At the DFT-PBEsol level, the ZrCuSn2(100) surface (P4/nmm, tetragonal) (6.2 Å film) shows a specific surface energy of 1.44 J m-2.

At the DFT-PBEsol level, neutral Co(Al) (next to 6 Al and 4 Co) in HfCo4Al8 (C2/m, monoclinic) (26-atom cell) shows a DOS within ~0.4 eV of E_F of 0.722 states/eV per atom.

At the PBE+D3 level, Bi3SbS3Te3 (Pm, monoclinic) (remark: doubtful) shows a reciprocal of the direction-averaged inverse hole effective mass of 0.168 mₑ.

According to DFT-PBEsol, the ordered Ge0.4Si0.6(001) surface (C2/m, monoclinic) (16.0 Å film, hydrogen-capped) has a computed minimum direct energy gap of 0.911 eV.

According to DFT-PBEsol, the Ti2NCl(10-10) surface (P-3m1, trigonal) (10.5 Å film) has a vacuum work function of 3.79 eV.

According to PBEsol+D3(BJ), a 2D sheet of 2H-SnS2 (P-3m1, trigonal) (1 layer) has an ionization potential (IP) of 6.68 eV. Experiment gives SnS2 (P-3m1) an ionisation energy of 6.44 eV (single crystal, 300 K, slight surface contamination, possible band bending, XPS).

According to DFT (r2SCAN), the α-Fe(001) surface (8.5 Å film) has a vacuum work function of 3.75 eV. As measured, the (001) surface of Fe (Im-3m) has a work function of 4.67 eV ((001) face).

At the MACE-MPA-0 (machine-learned potential) level, the Ta2O5(010) surface (Cmmm, orthorhombic) (19.7 Å film) shows a specific surface energy of 0.69 J m-2.

At the PET-OMat-S (machine-learned potential) level, NbSiC2 (R3m, rhombohedral) shows a second-order elastic constant C44 of 48.82 GPa, a Poisson's ratio ν_H in the Hill approximation of 0.313, an isotropic aggregate V_P of 7.745 km/s, a v_t (polycrystal) of 4.040 km/s and a θ_D from the mean sound velocity of 580.3 K.

According to PBE+D3(BJ), a 2D sheet of CdCl2 (R-3m, rhombohedral) (5 layers) has an ionization potential (IP) of 7.93 eV.

At the DFT-PBE level, YScTa2O8 (P2) (remark: doubtful: it includes the strain energy of another functional's geometry) shows an enthalpy of mixing ΔH_mix from the P2/c end members ScTaO4 and YTaO4 of 18.09 meV atom⁻¹.

According to RPBE+D3, a sheet of BiSbTe3 (R3m) (3 layers) (remark: doubtful) has an ionization potential (IP) of 4.58 eV.

According to DFT (LDA), a neutral Al-on-P antisite (next to 2 Al, 1 Ga and 1 In) in InGaAlP3 (Cm) (36-atom cell) has a largest local magnetic moment (spin contribution) of 0.000 μ_B.

According to DFT-PBE, the WRuO4(100) surface (Cmmm, orthorhombic) (13.6 Å film) has a vacuum work function of 5.63 eV.

At the DFT (r2SCAN) level, Ti(Ta) in Ta3CN2 (R32, rhombohedral) (1 in 12) shows a ΔE_sub of -0.09 eV.

At the DFT-PBE level, neutral V(Ga) (next to 4 As) in Ga2AlAs2Sb (Imm2, orthorhombic) (30-atom cell) (remark: doubtful: the moment doesn't fit the electron count, so bands are partly filled on this k-mesh) shows a cell spin magnetic moment of 0.749 μ_B and a largest local magnetic moment (spin contribution) of 0.036 μ_B.

According to PET-OMAD-S+D3(BJ) (machine-learned potential), Zn4S3O (P-43m, cubic) has a polycrystalline shear modulus in the Voigt-Reuss-Hill approximation of 33.39 GPa, a Hill Young's modulus E_H of 89.60 GPa, an enthalpy of mixing ΔH_mix from the F-43m end members ZnO and ZnS of 60.81 meV atom⁻¹, a Poisson's ratio ν_H in the Hill approximation of 0.342, an isotropic aggregate V_P of 5.466 km/s and a v_t (polycrystal) of 2.680 km/s.

According to PBE+D3(BJ), Fe(Al) in ordered In0.5Al0.25Ga0.25S0.25Se0.75 (P3m1, trigonal) (1 in 4) has a cell spin magnetic moment of 3 μ_B and a largest local magnetic moment (spin contribution) of 2.774 μ_B.

At the DFT-PBEsol level, the ScZnAlO4(11-20) surface (R3m, rhombohedral) (6.5 Å film) shows an avg. NN distance r_NN of 1.875 angstrom, a film thickness (nucleus to nucleus) of 5.425 angstrom and a shortest interatomic distance of 1.773 angstrom.

At the DFT (r2SCAN) level, the Lu2Se3(010) surface (Immm, orthorhombic) (11.0 Å film) shows a specific surface energy of 0.44 J m-2.

At the DFT (r2SCAN) level, CoTe2 (Pa-3, cubic) shows a computed band gap of 0.00 eV. In experiments on CoTe2 (Pnnm), the band gap is 0 eV (a metal, no gap).

According to DFT-PBE, CsTlMg2Cl6 (P-6m2, hexagonal) has a computed band gap of 4.52 eV.

According to DFT (r2SCAN), Mn(Ru) (next to 3 Ge, 6 Ru and 4 Si) in ordered RuGe0.5Si0.5 (P2_1, monoclinic) (1 in 16) (remark: doubtful: it includes the strain energy of another functional's geometry) has a ΔE_sub of 0.46 eV.

According to PET-MAD-S 1.6 (machine-learned potential), ordered In0.5Ga0.5N (Pmc2_1, orthorhombic) has a ΔH_f of -0.37 eV/atom.

According to rVV10, Sb(Nb) in NbWS4 (P-6m2, hexagonal) (1 in 4) has an a of 3.339 angstrom, a c-axis lattice parameter of 12.36 angstrom, an average of the 6 shortest interatomic distances from the doping site of 2.641 angstrom and a relative variation of the volume per atom of 3.107 %.

According to DFT (LDA), a (010) film of Be3ZnO4 (about 10 Å thick (on the ordered crystal's own axes)) has a vacuum work function of 4.95 eV.

According to PET-OMat-S (machine-learned potential), C40 VSi2 (P6422) has a ΔH_f of -0.48 eV/atom. When it is measured, the formation enthalpy is -30 kcal/mol (298 K).

According to DFT (r2SCAN), P substituting for Se (next to 1 Mo and 2 W) in a sheet of WMoS2Se2 (1 in 12) has an a of 3.251 angstrom, a lattice parameter b of 5.631 angstrom, a thickness d from the bottommost to the topmost atom of 3.280 angstrom, an average of the 3 shortest interatomic distances from the doping site of 2.430 angstrom and an areal strain based on area per atom of 0.105 %.

According to DFT-PBEsol, Cu(Zn) in LiZnSb (Cmc2_1, orthorhombic) (1 in 8) has a computed largest gap near E_F of 0.396 eV and a computed highest occupied to lowest unoccupied eigenvalue gap of 0.000 eV.

At the DFT-PBE level, hexagonal Fe2P shows a computed band gap of 0.00 eV. When it is measured, the band gap is 0 eV (metallic, no gap).

According to HSE06@PBE, a sheet of BiSb3Se3Te3 (Cm) (1 layer) (remark: doubtful) has an ionization potential (IP) of 5.68 eV.

At the DFT (LDA) level, the CsTlClI(110) surface (P4mm, tetragonal) (13.7 Å film) shows a computed band gap of 2.86 eV.